Simulation summary

When the PbMg (100) surface (No. 51) (thickness t = 13.3 Å) is calculated with PBE (remark: doubtful: the k-mesh, or the interpolation on it, may be too coarse), the density of states within about 0.2 eV of the Fermi level is 0.413 states/eV per atom.

We ran HSE06@PBE on a free-standing 2D crystal of Mo3Se2S4 (No. 1) (thickness 1 layer) and found that its calculated smallest direct gap is 2.212 eV.

We ran PBEsol on a neutral Si-on-N antisite (next to 2 Ge and 1 Si) in Ge3Si3N8 (P-6) (28-atom cell) (remark: doubtful) and found that its net spin moment of the cell is 0.333 μB and its largest spin moment on one atom is 0.039 μB.

We ran RPBE on a Hg_Ga center in InGaZnO4 (IGZO) (No. 160) (1 in every 4 substituted) (remark: doubtful: a missing or small moment may come from starting with too little spin, or none) and found that its net spin moment of the cell is 0.000 μB and its largest spin moment on one atom is 0.000 μB.

When CoCu (P-3m1) is calculated with MACE-MPA-0 (machine-learned potential), the elastic constant C44 is 49.01 GPa.

We ran HSEsol on a free-standing 2D crystal of BiSnSbTe4 (No. 160) (layer count 2) (remark: doubtful) and found that its electron affinity is 4.49 eV.

We ran PBE on Mo2N (dimolybdenum nitride) (No. 166) and found that its lattice constant a is 2.901 Å, its lattice constant c is 14.95 Å, its density is 9.419 g/cm³, its mean distance to the nearest neighbour is 2.150 Å and its shortest distance between two atoms is 2.150 Å. Experiment gives Mo2N (fcc, Fm-3m) a density of 9.46 g/cm³.

When a neutral V_Ge center (next to 2 Ge and 2 Si) in Ge3Si (No. 44) (32-atom simulation cell) is calculated with PBEsol, the calculated gap between filled and empty levels is 0.000 eV.

When the (100) surface of MgAs2O6 (P42/mnm) (8.9 Å film) is calculated with r2SCAN, the ionization energy is 8.69 eV.

We ran PBE+D3(BJ) on a neutral V_S center (site 1 of 3) in Nb2S3Se (No. 156) (24-atom simulation cell) (remark: doubtful) and found that its density of states within about 0.4 eV of the Fermi level is 0.561 states/eV per atom.

When the α-cristobalite-like carbon dioxide (001) surface (No. 92) (thickness t = 12.7 Å) is calculated with LDA, the electron affinity is 3.94 eV.

We ran PBE on a neutral O vacancy (next to 2 Zr) in HfZrO4 (P-4m2) (24-atom cell, from the pure elements) and found that its formation energy is 5.86 eV.

We ran LDA+SOC on Na6B2Se5S (No. 1) (remark: doubtful) and found that its hole mass (harmonic mean over directions) is 1.501 m_e.

When a neutral V_C center in rock-salt zirconium carbide (No. 225) (C-rich case, periodic cell with 32 atoms) is calculated with MACE-MPA-0 (machine-learned potential), the formation energy is 0.91 eV.

When the rutile germanium dioxide (100) surface (thickness t = 11.1 Å) is calculated with PBEsol, the calculated band gap is 1.98 eV. As measured, bulk GeO2 (rutile, P42/mnm) has a band gap of 4.68 eV (10 K, optical absorption).

When the NiRuSi2 (001) surface (No. 4) (thickness t = 4.6 Å) is calculated with PBEsol, the work function is 4.52 eV.

When the pyrite-type palladium diselenide (010) surface (thickness t = 9.4 Å) is calculated with PBE, the density of states within about 0.2 eV of the Fermi level is 0.416 states/eV per atom.

We ran PBEsol on Ga3AlAs2P2 (No. 35) (remark: doubtful) and found that its mean electronic relative permittivity is 11.20 and its long-wavelength refractive index (mean over directions) is 3.346.

We ran PBEsol on a film, in (11-20) orientation, of Ta2C (tantalum hemicarbide) (~8 Å thick, outermost Ta replaced by Zr) and found that its density of states within about 0.2 eV of the Fermi level is 0.877 states/eV per atom.

We ran MACE-MPA-0 (machine-learned potential) on InGa5As6 (Pm) and found that its formation energy is -0.32 eV/atom.

We ran PBEsol on Pb2Li6NaKO8 (No. 1) (remark: doubtful) and found that its hole mass (harmonic mean over directions) is 3.975 m_e.

We ran r²SCAN+rVV10 on a free-standing 2D crystal of BiSbTe3 (No. 160) (layer count 2) (remark: doubtful) and found that its electron affinity is 4.42 eV.

When AlIn3Sc2N6 (No. 156) is calculated with MS2 (remark: doubtful: it includes the strain energy of another functional's geometry), the formation energy is -0.76 eV/atom.

We ran PET-OMat-S (machine-learned potential) on the fluorite-type cobalt disilicide (111) surface (No. 225) (thickness t = 12.2 Å) and found that its surface energy is 1.28 J/m2.